Simulation summary

* WCrGe2Si2 (Amm2), under biaxial strain of -2% in the (100) plane: MACE-MPA-0 (machine-learned potential) average volume per atom 13.4 Å³/atom
* CaMgCuS3 (P-62m): PBEsol average volume per atom 20.5 Å³/atom
* cubic CsPbBr3 (Pm-3m), at 2 GPa: PBE average volume per atom 39.4 Å³/atom; vs measured: CsPbBr3 (Pm-3m) at ambient pressure: volume 40.45 Å³/atom (diffraction)
* MgCd2S2Se (P3m1), at 2 GPa: CHGNet 0.3.0 (machine-learned potential) average volume per atom 25.4 Å³/atom
* HfGe2SiO8 (Pmmm), uniaxial strain ε = +1.5% along [001]: SevenNet-0 (machine-learned potential) average volume per atom 10.2 Å³/atom
* ScAl2N3 (Cm), uniaxial strain ε = -1.2% along [100]: SevenNet-0 (machine-learned potential) average volume per atom 11.8 Å³/atom
* Sb4SeTe5 (Cm): rev-vdW-DF2 average volume per atom 31.6 Å³/atom
* Pt2BC2 (I4/mmm): PBE average volume per atom 10.7 Å³/atom
* MgZnSSe (P3m1), under biaxial strain of +1% in the (0001) plane: MACE-MPA-0 (machine-learned potential) average volume per atom 23.9 Å³/atom
* Pb3Hf3N8 (Imm2): r2SCAN average volume per atom 14.4 Å³/atom
* Ba2ZrTe4 (I4/mmm), under biaxial strain of -1.6% in the (001) plane: PBE average volume per atom 38.8 Å³/atom
* In2ClI (Amm2), uniaxial strain ε = +1.5% along [010]: rev-vdW-DF2 average volume per atom 33.8 Å³/atom
* AgCu2In (F-43m): PBEsol average volume per atom 15.1 Å³/atom
* β-TeO3: PBEsol average volume per atom 11.7 Å³/atom; vs measured: volume 11.27 Å³/atom (diffraction)
* Pb3Ge2Se5 (R-3m): PBEsol average volume per atom 25.5 Å³/atom
* hexagonal La2O3 (P-3m1): PET-OMAD-S (machine-learned potential) (remark: doubtful: it relaxed to a cell whose proportions differ from the given one's by over 8%) average volume per atom 15.8 Å³/atom; vs measured: La2O3 (Ia-3): volume 18.62 Å³/atom (diffraction)
* cubic BaZrO3 (Pm-3m), -3% biaxial strain in the (001) plane: rigid-ion Morse (force field) average volume per atom 14.1 Å³/atom; vs measured: unstrained BaZrO3 (Pm-3m): volume 14.73 Å³/atom (diffraction)
* CdS (P63mc): PBEsol average volume per atom 24.8 Å³/atom; vs measured: CdS (F-43m): volume 24.81 Å³/atom (diffraction)
* PbSb2O6 (P-31m), at 4.5 GPa: PBE average volume per atom 14.5 Å³/atom; vs measured: PbSb2O6 (P-31m) at ambient pressure: volume 14.54 Å³/atom (diffraction)
* HfZr2N3 (Cm), uniaxial strain ε = +2.4% along [001]: PET-OMAD-S (machine-learned potential) average volume per atom 11.8 Å³/atom
* NbS (P-6m2): MS2 average volume per atom 15.5 Å³/atom; vs measured: volume 15.55 Å³/atom (diffraction)
* MgZnTe2 (R3m): r2SCAN average volume per atom 31.1 Å³/atom
* Td-WSe2 (Pmn2_1): PBE+D3(BJ) average volume per atom 20.4 Å³/atom; vs measured: WSe2 (P63/mmc): volume 20.15 Å³/atom (diffraction)
* Co3NiSi8 (I4/mmm), under biaxial strain of +2% in the (001) plane: PET-OMat-S (machine-learned potential) average volume per atom 13.1 Å³/atom
* FeCoNi (P3m1): PBEsol average volume per atom 10.6 Å³/atom
* ScGaAl2N4 (P-42m), under biaxial strain of -0.8% in the (001) plane: PBE average volume per atom 11.9 Å³/atom
* Cr2AlVSe6 (R3): MACE-MPA-0 (machine-learned potential) average volume per atom 20.6 Å³/atom
* BaSnPCl (R3m): PET-OMat-S (machine-learned potential) average volume per atom 34.2 Å³/atom
* Ca2H3NO6 (P-62m): r2SCAN average volume per atom 9.6 Å³/atom
* NaCuI2 (P4/mmm): LDA average volume per atom 25.3 Å³/atom
* TiSn2S3Se3 (P3m1), under biaxial strain of -2.4% in the (0001) plane: rev-vdW-DF2 average volume per atom 22.6 Å³/atom
* LaPIn2O6 (P-3m1): PBEsol average volume per atom 14.1 Å³/atom